Computed values

HfTiSi in No. 139 by GAM -> ΔE<sub>f</sub> -0.88 eV per atom
TiW<sub>2</sub>C<sub>2</sub> in No. 71 by r2SCAN -> frequency of the lowest Γ-point optical mode (negative values denote imaginary frequencies) 154.6 cm⁻¹
Cu<sub>3</sub>Sn in No. 139 by OFR2 -> atomic volume 13.8 Å³ per atom; vs experiment: Cu3Sn (Cmcm): volume = 14.29 Å³/atom (293 K, diffraction)
Fe<sub>5</sub>Ni in No. 123, +1.5% axial strain in the [001] direction by r2SCAN (remark: not the ground state) -> net magnetic moment μ 2.41 μB/atom
GaPSe<sub>4</sub> in No. 112, pressure: 1.5 GPa by HSE06+D3 -> theoretical electronic band gap 2.25 eV
K<sub>2</sub>HgSiSSe<sub>3</sub> in No. 8 by PET-MAD-S 1.6 (machine-learned potential) -> atomic volume 28.7 Å³ per atom
La<sub>2</sub>CoIrGe<sub>2</sub> in No. 115 by HSE06 -> DOS near E<sub>F</sub> (about ±0.4 eV) 0.493 states/eV per atom, spin polarisation in the vicinity of the Fermi level 12.91 %, maximum atom-resolved spin moment 1.780 μB
Hf<sub>3</sub>Ru<sub>2</sub>Cu in No. 123 by r2SCAN -> ΔE<sub>f</sub> -0.60 eV per atom
ordered RbCd<sub>0.5</sub>Zn<sub>0.5</sub>Sb in No. 187 by HSE06 -> theoretical lowest direct bandgap 0.501 eV, directional harmonic mean hole mass ⟨1/m<sub>h</sub>*⟩⁻¹ 0.127 m0
KAgN<sub>2</sub>S<sub>6</sub> in No. 160 by LDA -> DOS near E<sub>F</sub> (about ±0.4 eV) 0.425 states/eV per atom
ordered AgInSe<sub>0.5</sub>S<sub>0.5</sub>Te in No. 5 by r²SCAN0 -> theoretical electronic band gap 2.03 eV
ordered Ga<sub>0.75</sub>Al<sub>0.25</sub>As<sub>0.5</sub>Sb<sub>0.5</sub> in No. 156 by SevenNet-0 (machine-learned potential) -> atomic volume 26.8 Å³ per atom